C8H9NSe (P-1), -0.75% isotropic strain within the (001) plane; rVV10; unit-cell edge length a 5.995 Å; lattice constant b 7.830 Å; length of lattice vector c 8.719 Å; density ρ 1.686 g/cm3; average distance from each atom to its closest neighbor 1.159 Å; shortest N–X distance (X in the first shell) 1.041 Å
Pt3Se7TeZr (P3m1), -1.5% [11-20] uniaxial strain; r2SCAN+D3(BJ); unit-cell edge length a 3.771 Å; length of lattice vector c 22.38 Å; density ρ 8.251 g/cm3; average distance from each atom to its closest neighbor 2.569 Å; shortest Se–X distance (X in the first shell) 2.511 Å; distance from Se to its farthest first-shell neighbor 2.696 Å
rhombohedral AlBiO3; HSE06; unit-cell edge length a 5.365 Å; length of lattice vector c 13.36 Å; density ρ 8.495 g/cm3; average distance from each atom to its closest neighbor 1.947 Å; shortest O–X distance (X in the first shell) 1.868 Å; distance from O to its farthest first-shell neighbor 1.982 Å; vs measured: a = 5.375, c = 13.393 Å (trigonal), density 8.201 g/cm³ (perovskite, from unit-cell volume)
Mn2NiMoO6 (manganese nickel molybdenum oxide) (R3), external pressure of 8 GPa; r2SCAN (remark: doubtful); unit-cell edge length a 4.982 Å; length of lattice vector c 13.87 Å; density ρ 6.027 g/cm3; average distance from each atom to its closest neighbor 1.942 Å; shortest O–X distance (X in the first shell) 1.892 Å; distance from O to its farthest first-shell neighbor 2.148 Å
W-Co-Zn compound WCo2Zn (P4/mmm), -1.6% isotropic strain within the (001) plane; r2SCAN; unit-cell edge length a 2.659 Å; length of lattice vector c 6.780 Å; density ρ 12.72 g/cm3; average distance from each atom to its closest neighbor 2.511 Å; shortest Zn–X distance (X in the first shell) 2.489 Å; distance from Zn to its farthest first-shell neighbor 2.659 Å
La-Pd-Au-Sn compound LaPdAuSn2 (P4/nmm), +0.75% [110] uniaxial strain; r2SCAN; unit-cell edge length a 4.678 Å; length of lattice vector c 10.76 Å; density ρ 9.588 g/cm3; average distance from each atom to its closest neighbor 2.821 Å; shortest Pd–X distance (X in the first shell) 2.587 Å; distance from Pd to its farthest first-shell neighbor 2.675 Å
YSc3AlN5 (yttrium scandium aluminum nitride) (Imm2); r2SCAN; unit-cell edge length a 3.177 Å; lattice constant b 4.578 Å; length of lattice vector c 15.94 Å; density ρ 4.597 g/cm3; average distance from each atom to its closest neighbor 2.191 Å
C3S8 (P-1), external pressure of 4.5 GPa; r2SCAN+D3(BJ); unit-cell edge length a 3.946 Å; lattice constant b 8.835 Å; length of lattice vector c 11.15 Å; density ρ 2.590 g/cm3; average distance from each atom to its closest neighbor 1.737 Å; shortest C–X distance (X in the first shell) 1.362 Å; vs measured: C3S8 (P-1): a = 4.42, b = 9.136, c = 11.762 Å (X-ray diffraction, on the paper's own axes)
Ge6Se5Te (C2/m), -1% isotropic strain within the (010) plane; r2SCAN; unit-cell edge length a 13.16 Å; lattice constant b 4.048 Å; length of lattice vector c 11.44 Å; density ρ 5.748 g/cm3; average distance from each atom to its closest neighbor 2.669 Å; shortest Ge–X distance (X in the first shell) 2.583 Å
TaW3Se8 (tantalum tungsten selenide) (Pmm2), -0.8% isotropic strain within the (010) plane; r2SCAN+D3(BJ); unit-cell edge length a 3.313 Å; lattice constant b 13.00 Å; length of lattice vector c 5.740 Å; density ρ 9.165 g/cm3; average distance from each atom to its closest neighbor 2.534 Å; shortest W–X distance (X in the first shell) 2.526 Å
CuPTe3 (P42/mnm), -2.25% isotropic strain within the (001) plane; r2SCAN; unit-cell edge length a 5.533 Å; length of lattice vector c 17.77 Å; density ρ 5.828 g/cm3; average distance from each atom to its closest neighbor 2.536 Å; shortest Te–X distance (X in the first shell) 2.514 Å; distance from Te to its farthest first-shell neighbor 2.659 Å
CoFe (P-3m1); PBEsol; unit-cell edge length a 3.953 Å; length of lattice vector c 9.706 Å; density ρ 8.709 g/cm3; average distance from each atom to its closest neighbor 2.398 Å; vs measured: CoFe (wairauite, Pm-3m): density 8.23 g/cm³ (calculated from X-ray cell)
rutile O2Ta, -2.4% isotropic strain within the (110) plane; r2SCAN; unit-cell edge length a 4.936 Å; length of lattice vector c 2.784 Å; density ρ 10.43 g/cm3; average distance from each atom to its closest neighbor 1.977 Å; shortest O–X distance (X in the first shell) 1.949 Å; distance from O to its farthest first-shell neighbor 2.077 Å; vs measured: unstrained O2Ta (tetragonal, P42/mnm): a = 4.709, c = 3.065 Å, density 10 g/cm³ (298 K)
HfZrO4 (hafnium zirconium oxide) (I41/a); PBEsol; unit-cell edge length a 5.048 Å; length of lattice vector c 10.31 Å; density ρ 8.438 g/cm3; average distance from each atom to its closest neighbor 2.060 Å; shortest Hf–X distance (X in the first shell) 2.056 Å; distance from Hf to its farthest first-shell neighbor 2.056 Å
V3PtN (vanadium platinum nitride) (Pm-3m); PBEsol; unit-cell edge length a 3.888 Å; density ρ 10.23 g/cm3; average distance from each atom to its closest neighbor 2.105 Å
Mo2S2Se4Ti (P3m1), -3% [1-100] uniaxial strain; r2SCAN+D3(BJ); unit-cell edge length a 3.245 Å; length of lattice vector c 19.51 Å; density ρ 5.676 g/cm3; average distance from each atom to its closest neighbor 2.471 Å; shortest S–X distance (X in the first shell) 2.406 Å; distance from S to its farthest first-shell neighbor 2.427 Å